DFT results

| Compound | Space group | Case | Functional | Remark | Result | experiment |
|---|---|---|---|---|---|---|
| alpha-tin monosulfide | - | neutral tin-site vacancy (V_Sn) | r2SCAN+rVV10 | - | vacancy-induced change in total magnetic moment 0.00 Bohr magnetons | - |
| orthorhombic Al27 As17 Cu9 N1 Se18 | No. 25 | - | r2SCANh | - | heat of formation -0.7 eV/atom | - |
| Lu2O3 | Ia-3 | - | r2SCAN+rVV10 | - | volumetric mass density 9.60 g/cm³; formation energy with respect to competing phases -596 meV atom⁻¹; atomisation energy per atom 7.46 eV/atom | density 9.42 g/cm³ (theoretical density) |
| double perovskite La2ZnRhO6 | - | - | r²SCAN | - | computed smallest valence-to-conduction band separation at the same k-point 0.21 eV | - |
| Li6Al | R-3m | (0001) surface | RPBE | - | RPBE molecular adsorption energy of CO2 -2.25 eV | - |
| monoclinic F1 Hf1 N1 | No. 14 | - | G0W0 with the Bethe-Salpeter equation (from r2SCAN) | - | G0W0-BSE energy of the first direct exciton 4.10 eV; computed excitonic binding energy entering the optical bandgap 0.39 eV | - |
| monoclinic Nb6 Ta3 Ti1 | No. 11 | - | r²SCAN | the magnetic order is undecided | net spin moment 0.0 μB/atom | - |
| tetragonal Ba5 O21 Y8 Zn4 | No. 87 | - | r2SCAN+rVV10 | - | heat of formation -3.2 eV/atom | - |
| monoclinic Bi2 Ca2 O5 | No. 11 | - | HSE06 | - | computed smallest valence-to-conduction band separation at the same k-point 3.33 eV; computed band gap with SOC 3.15 eV; volumetric mass density 5.82 g/cm³; formation energy with respect to competing phases 30 meV atom⁻¹ | Bi2 Ca2 O5 (P-1): density 6.468 g/cm³ (from XRD lattice parameters) |
| tetragonal Ge1 In2 P4 Zn1 | No. 121 | - | r²SCAN | - | V/N 23 A^3/atom | - |
| α-platinum dioxide | No. 164 | chromium at the platinum position (Cr_Pt) | r2SCAN+rVV10, against HSE06's band edges | - | acceptor CTL w.r.t. VBM 1.44 eV; ionization energy of the deepest defect level, measured from the nearer band edge 1.44 eV; defect luminescence band maximum 1.36 eV | - |
| Sn3S4 | P21/c | element: S | r2SCAN+rVV10 | - | surface V_S formation energy 1.08 eV | - |
| hexagonal dihafnium selenide | No. 194 | - | r²SCAN | - | bulk modulus B 124 GPa | - |
| monoclinic Cs1 La1 P2 S6 | No. 14 | - | a calculation of Ce³⁺'s light (PBEsol ΔSCF and a learned potential's force constants) | - | width of each of the two Ce³⁺ emission bands at 300 K 302 meV | - |
| tetragonal Hf5 Ir1 Sb2 | No. 140 | - | r²SCAN | - | heat of formation -0.7 eV/atom | - |
| Fe2Co5Si | Pbam | - | r²SCAN | - | max. atomic moment 2.97 Bohr magnetons; saturation magnetization 1.75 T; Fermi-level spin polarization magnitude 36 %; energy of the lowest non-ferromagnetic order relative to the ferromagnetic state 114 meV per magnetic atom | - |
| monoclinic Ta5 Ti1 | No. 11 | - | r²SCAN | - | V/N 18 A^3/atom | - |
| trigonal As4 Ge1 Se7 | No. 164 | vanadium at the germanium position | the study of a defect (r2SCAN+rVV10, against HSE06's band edges) | - | defect formation energy at mid-gap under the most favorable growth conditions 0.10 eV | - |
| tetragonal Al1 Pt6 Sn1(112) slab | No. 123 | - | RPBE | on (112), nearest to Al and Pt | RPBE energy barrier for dissociative chemisorption of H2O(g) 0.28 eV; RPBE energy barrier for H2O dissociation from the molecularly adsorbed state 0.53 eV; DFT-RPBE transition state energy for dissociative chemisorption of H2O 0.28 eV; RPBE dissociative adsorption energy of H2O (adjacent fragments) -0.24 eV | - |
| orthorhombic Ca1 O6 Sr1 Ti2 | No. 26 | - | r²SCAN | - | heat of formation -3.4 eV/atom | - |
| tetragonal B2 Co1 Mn2(201) slab | No. 127 | - | r²SCAN | - | surface energy γ 2.6 J/m2 | - |
| monoclinic As2 Ga2 Sr1 | No. 10 | - | a fit to the RPA's screening (on r2SCAN's bands) | - | inverse screening length μ 1.20 Å⁻¹ | - |
| tetragonal Ca1 N2 Ti1 | No. 129 | - | HSE06 | - | computed Eg 1.9 eV | - |
| hexagonal Al1 N3 Zr4 | No. 194 | - | revTPSS | - | volumetric mass density 6.37 g/cm³; Fermi-level density of states 0.24 per eV per atom | - |